Simulation summary

According to DFT (PBEsol), an InGa4P3As2(11-20) slab (space group No. 160) (slab thickness = 4.0 Å) has an EA of 3.75 eV.
According to EAM (force field), a (010)-oriented surface of W-Mo compound WMo (space group No. 65) (slab thickness = 11.1 Å) has a surface formation energy of 2.38 J m-2.
According to optB88-vdW, α′-CoFe has a Fermi-level density of states of 0.861 states/eV per atom, a mean Fermi velocity ⟨vF⟩ of 3.077 10⁵ m/s, a spin polarisation near the Fermi level of -69.12 % and a maximum spin magnetic moment on a single atom of 2.718 μB. As measured, it has an ordered moment of 3.05 μB (ordered CsCl type, for Fe, approximate).
At the PBE+D3 level, a tetragonal CsO2(100) slab (slab thickness = 4.5 Å) shows a surface formation energy of 0.29 J m-2.
At the DFT-LDA level, a sheet of AuBr (space group P42/ncm) (1 layer) shows an EA of 3.32 eV.
According to PBE+D3(BJ), a nanosheet of zirconium tin selenide (ZrSn3Se8) (space group No. 164) (2 layers thick) (remark: doubtful: the gap is so narrow that the bands may be inverted) has a direction-averaged hole mass mh (harmonic mean) of 0.519 m₀.
According to bond-order (force field), wurtzite ZnTe (space group No. 186) has a volume per atom of 27.4 Å^3/atom. In the lab, it shows a volume of 27.59 Å³/atom (diffraction).
According to r²SCAN+rVV10, a sheet of 1T-HfSe2 (space group P-3m1) (1 layer) has an IP of 5.82 eV.
At the DFT (PBE) level, a Nb atom occupying a Ta lattice site (NbTa) in potassium sodium tantalum oxide (KNaTa2O6) (space group No. 123) (1 out of 6) shows a lattice parameter along the a axis of 4.000 Å, a cell parameter along the c axis of 8.037 Å, an average nearest-neighbor distance at the 6-coordinate dopant site of 2.005 Å and a per-atom volume change ΔV/V0 of 0.158 %.
According to DFT (PBE), a TaGeSi(0001) slab (space group No. 153) (slab thickness = 4.4 Å) has an E_vac − EF of 4.43 eV.
According to PBE+D3(BJ), a nanosheet of zirconium tin selenide (ZrSnSe4) (space group No. 10) (layer number N = 1) has an E_vac − EF of 5.82 eV.
At the DFT (PBE) level, a neutral native H interstitial (H_i) in sodium hydride (Na2H) (space group No. 164) (27 atoms per supercell) shows an average DOS within approximately ±0.4 eV of the Fermi level of 0.185 states/eV per atom.
According to vdW-DF-C09, a sheet of GeBiSbTe4 (space group R3m) (2 layers) (remark: doubtful) has an IP of 4.81 eV.
At the DFT-LDA level, SnPtS2Te2 (space group No. 10) (remark: doubtful: it includes the strain energy of another functional's geometry) shows a formation energy of -0.39 eV atom⁻¹.
At the DFT (PBE) level, a (010)-oriented surface of barium gold lead oxide (BaAu2PbO4) (space group No. 12) (slab thickness = 9.5 Å) (remark: doubtful) shows an E_vac − EF of 4.65 eV.
At the DFT-LDA level, chromium boride (CrB4) (space group No. 71) shows a formation energy of -0.35 eV atom⁻¹.
According to DFT (PBE), a fcc Rh(001) slab (slab thickness = 15.2 Å) has an average DOS within approximately ±0.2 eV of the Fermi level of 1.464 states/eV per atom.
According to DFT (PBE), In substituting for Hg in KHgSb (space group P-6m2) (1 in 8) has a substitution energy of 0.50 eV.
According to r2SCAN meta-GGA, a Hg atom occupying a Na lattice site (HgNa) in NaIO2F2 (space group No. 63) (1 out of 4) (remark: doubtful) has a net spin magnetisation per cell of 1 μB.
According to DFT (PBEsol), a (010)-oriented surface of Ir-Rh-Pd compound IrRhPd2 (space group No. 12) (slab thickness = 5.4 Å) has an E_vac − EF of 5.08 eV.
At the PBE+D3 level, a neutral As vacancy (VAs) (site 5 of 8) in aluminum gallium arsenide (Al3Ga5As8) (space group No. 1) (32 atoms per supercell) (remark: doubtful) shows a net spin magnetisation per cell of 0.442 μB and a maximum spin magnetic moment on a single atom of 0.086 μB.
At the revPBE level, the (100) surface of TiNiSi2 (space group Pmn21) (5.7 Å film) (remark: doubtful: it includes the strain energy of another functional's geometry) shows a surface formation energy of 1.24 J m-2.
According to r2SCAN meta-GGA, iron nickel phosphide (FeNiP4) (space group No. 10) has an average DOS within approximately ±0.2 eV of the Fermi level of 0.144 states/eV per atom, a spin polarisation near the Fermi level of 16.28 % and a maximum spin magnetic moment on a single atom of 0.713 μB.
According to r2SCAN meta-GGA, a neutral F interstitial (F_i) in layered LiCoO2 (28 atoms per supercell) (remark: doubtful) has a net spin magnetisation per cell of 1 μB and a maximum spin magnetic moment on a single atom of 0.397 μB.
According to DFT (PBEsol), a Ga atom occupying a Si lattice site (GaSi) (site 5 of 6) in SnSi6C7 (space group No. 160) (16.7% Ga substitution) has a lattice parameter along the a axis of 3.157 Å, a cell parameter along the c axis of 55.35 Å, an average nearest-neighbor distance at the 4-coordinate dopant site of 1.991 Å and a per-atom volume change ΔV/V0 of 2.474 %.
According to MACE-MPA-0 (machine-learned potential), the Li-Cd compound LiCd3 (space group No. 221) has a B0 of 36 GPa.
According to DFT-LDA, cadmium tin lead chloride (CdSnPbCl6) (space group No. 149) has a vt (polycrystal) of 1.480 km/s and a Debye characteristic temperature from elastic data of 168.0 K.
At the DFT (PBE) level, a MnP-type PdSi(100) slab (slab thickness = 5.6 Å) shows a surface formation energy of 1.46 J m-2.
At the HSEsol level, hafnium titanium oxide (HfTiO4) (space group No. 18) shows a theoretical minimum vertical band gap of 4.325 eV.
According to DFT (PBE), a (100) thin film of scandium indium nitride (Sc3In2N5) (~9 Å thick ({211} of the parent cubic lattice), outermost Sc replaced by Al) has an IP of 4.55 eV.
At the DFT (PBEsol) level, the (101) surface of MnSn2 (space group I4/mcm) (8.2 Å film) shows an E_vac − EF of 4.34 eV.
According to DFT (PBEsol), magnesium cadmium cobalt oxide (MgCd2Co3O6) (space group No. 8) has an average DOS within approximately ±0.4 eV of the Fermi level of 0.536 states/eV per atom, a spin polarisation near the Fermi level of -85.77 % and a maximum spin magnetic moment on a single atom of 2.535 μB.